PBEsol gives Br substituting for S in MgCd2HgS4 [I-42m] (1 in 16) a calculated maximum bandgap in the neighbourhood of the Fermi energy of 1.092 eV and a calculated energy gap between occupied and unoccupied states of 0.000 eV.
TPSSh gives BaH2Cu3V2O10 [C2/m] (remark: not the ground state; doubtful) a calculated maximum bandgap in the neighbourhood of the Fermi energy of 1.659 eV.
HSE06 predicts that Zn_Li in LiPbBr3 [#11] (1 out of 6) has a calculated maximum bandgap in the neighbourhood of the Fermi energy of 3.819 eV and a calculated energy gap between occupied and unoccupied states of 0.000 eV.
HSE06 gives Ag_Cu in delafossite copper(I) gallium oxide (with 25% silver) a calculated maximum bandgap in the neighbourhood of the Fermi energy of 2.268 eV and a calculated energy gap between occupied and unoccupied states of 2.268 eV. As measured, undoped CuGaO2 (R-3m) has a band gap of 2.55 eV (powder, optical absorption).
r²SCAN predicts that Ba_K (site 3 of 3) in K3TaNb2O9 [#6] (1 out of 6) has a calculated maximum bandgap in the neighbourhood of the Fermi energy of 1.923 eV and a calculated energy gap between occupied and unoccupied states of 0.000 eV.
HSE06 predicts that Se substituting for S (3-fold site) in Mo3S4 [R-3] (1 in 16) has a calculated maximum bandgap in the neighbourhood of the Fermi energy of 0.611 eV and a calculated energy gap between occupied and unoccupied states of 0.000 eV. In experiments on undoped Mo3S4 (Mo6PbS8 type, R-3), the band gap is 0 eV (a metal, no gap).
HSEsol predicts that TiSi4C5 [#8] has a calculated maximum bandgap in the neighbourhood of the Fermi energy of 2.175 eV and a calculated energy gap between occupied and unoccupied states of 2.175 eV.
N12-SX gives Rh2O3(II)-type aluminium oxide a calculated maximum bandgap in the neighbourhood of the Fermi energy of 8.069 eV and a calculated energy gap between occupied and unoccupied states of 8.069 eV. Measurements on Al2O3 (hR10, R-3c) find a band gap of 8.7 eV (ceramic, >99% purity).
r²SCAN predicts that Sc3InN4 [#65] has a calculated maximum bandgap in the neighbourhood of the Fermi energy of 1.099 eV and a calculated energy gap between occupied and unoccupied states of 1.099 eV.
HSE06 gives O_i[0] in CuPbAsO4 [#2] (28-atom host supercell) (remark: doubtful: a hybrid seldom loses a moment, so this one has probably kept a false state from its start) a calculated maximum bandgap in the neighbourhood of the Fermi energy of 2.142 eV, a calculated energy gap between occupied and unoccupied states of 2.142 eV, a net magnetic moment of the simulation cell (spin only) of 0.000 μ_B and a highest spin moment of any atom of 0.682 μ_B.
DSH gives BaAl4O7 [#15] a calculated maximum bandgap in the neighbourhood of the Fermi energy of 7.700 eV and a calculated energy gap between occupied and unoccupied states of 7.700 eV.
RS-DDH gives Pt_Ge in germanium(IV) sulfide [#137] (1 out of 8) a calculated maximum bandgap in the neighbourhood of the Fermi energy of 0.558 eV and a calculated energy gap between occupied and unoccupied states of 0.000 eV. Measurements on undoped GeS2 (phase not stated) find a band gap of 3.4 eV.